DFT results

1. ε-Ti2N (space group P4_2/mnm, #136), +1% isotropic strain within the (001) plane: DFT (PBE) a 5.004 Å, unit cell dimension c 3.021 Å, density ρ 4.818 g/cc, mean NN distance 2.082 Å, minimum distance from Ti to its nearest neighbors 2.082 Å, longest Ti–neighbour distance in the first coordination sphere 2.105 Å [experimental value: unstrained Ti2N (P42/mnm): density 4.913 g/cm³ (X-ray density); unstrained Ti2N (β, TiO2 type, P42/mnm): a = 4.946, c = 3.03 Å]
2. orthorhombic Cr2PI (space group Pmn2_1, #31): SevenNet-l3i5 (machine-learned potential) (remark: doubtful) volume 19 Å³ per atom
3. orthorhombic Ti2TaNi2PdGe3 (space group Amm2, #38), +1.5% biaxial strain in (001), no Poisson relaxation: DFT (PBEsol) mean NN distance 2.477 Å, minimum distance from Ta to its nearest neighbors 2.589 Å, longest Ta–neighbour distance in the first coordination sphere 3.298 Å
4. orthorhombic SrAg2 (space group Imma, #74): PW91 density of states N(E) averaged over approximately EF ± 0.2 eV 0.366 states/eV per atom
5. ilmenite-type MgMnO3: r2SCAN meta-GGA calculated E_CBM − E_VBM over the mesh k-points only (may exceed the true Eg, taken as 0 if below 0.1 eV) 2.25 eV
6. ZrPb3S8, two-dimensional structure: DFT (PBE) E_vac − E_CBM 6.5 eV
7. tetragonal Ru3Rh2Al5 (space group P4/mmm, #123), +2% isotropic strain within the (100) plane: DFT (PBEsol) unit cell dimension c 15.18 Å, density ρ 7.940 g/cc, mean NN distance 2.587 Å, minimum distance from Rh to its nearest neighbors 2.616 Å, longest Rh–neighbour distance in the first coordination sphere 2.617 Å, strain component in the direction normal to (100) -1.535 %
8. monoclinic NdFe3B4 (space group Pm, #6): DFT (PBE) average of the 7 shortest interatomic distances from the Nd site 2.658 Å
9. orthorhombic GeSi2O6 (space group C222, #21), +2.4% isotropic strain within the (100) plane: r2SCAN meta-GGA electron effective mass 0.53 m_e
10. Zr2S3Se, sheet, on the lattice of Mo2S3Se: r2SCAN meta-GGA (remark: doubtful) work function 5.6 eV
11. wurtzite GaP (space group P6_3mc, #186), uniaxial strain ε = +2.4% along [11-20]: vdW-DF-C09 strain energy Es 4.753 meV/atom, uniaxial stress σ (positive in tension) 2.998 GPa
12. tetragonal TiO2 (space group P4_2/nmc, #137), fixed ZrO2 cell: r2SCAN meta-GGA calculated energy gap 2.1 eV [experimental value: unstrained TiO2 (phase not stated): band gap 3.2 eV]
13. Zr9V4Ni (space group P63/mmc): DFT (PBE) magnetic moment per atom 0.0 Bohr magnetons per atom
14. layered perovskite Sr2Nb2O7 (space group Cmc2_1, #36), -1% isotropic strain within the (100) plane: r2SCAN meta-GGA longest Nb–neighbour distance in the first coordination sphere 2.294 Å, strain component in the direction normal to (100) 0.583 %
15. PdPtGeSi (space group Pm), -4.5% biaxial strain in the (100) plane: DFT (PBE) a 6.039 Å, lattice constant b 3.475 Å, unit cell dimension c 5.875 Å, density ρ 10.83 g/cc, mean NN distance 2.462 Å, minimum distance from Si to its nearest neighbors 2.434 Å
16. monoclinic GaAl2N3 (space group Pm, #6), uniaxial strain ε = +1% along [010]: HSE06@PBE calculated minimum direct band gap 4.292 eV [experimental value: GaAl2N3 (alloy, P63mc): band gap 4.87 eV (film, optical transmittance and reflectance)]
17. SrSc2HfO6 (space group P4/mmm): SevenNet-0 (machine-learned potential) lowest ω_opt(Γ) (< 0 if imaginary) -282.0 cm⁻¹
18. Ti2CN (space group Pmmn): PET-OMat-S (machine-learned potential) volume 10 Å³ per atom
19. orthorhombic Ni3Cu3Sn2 (space group Pmm2, #25): MACE-MPA-0 (machine-learned potential) incompressibility 132 GPa
20. tetragonal TiZrO4 (space group I4_1/a, #88): r2SCAN meta-GGA calculated energy gap 3.6 eV [experimental value: TiZrO4 (alloy, Pbcn): band gap 3.65 eV (diffuse reflectance at room temperature)]
21. RuCo2PtAl4 (space group Cmmm), -1.5% biaxial strain in the (001) plane: r2SCAN meta-GGA density of states N(E) averaged over approximately EF ± 0.2 eV 0.301 states/eV per atom
22. SrPbZrHfO6 (space group Pm): SevenNet-l3i5 (machine-learned potential) volume 15 Å³ per atom
23. trigonal MgZnO2 (space group P3m1, #156), +2% isotropic strain within the (0001) plane: DFT (PBE) (remark: without LO-TO splitting) highest Γ-point phonon frequency 500 cm⁻¹
24. rhombohedral Ga5AlN6 (space group R3, #146): r2SCAN meta-GGA (remark: doubtful: it includes the strain energy of another functional's geometry) ΔEf -0.8 eV/atom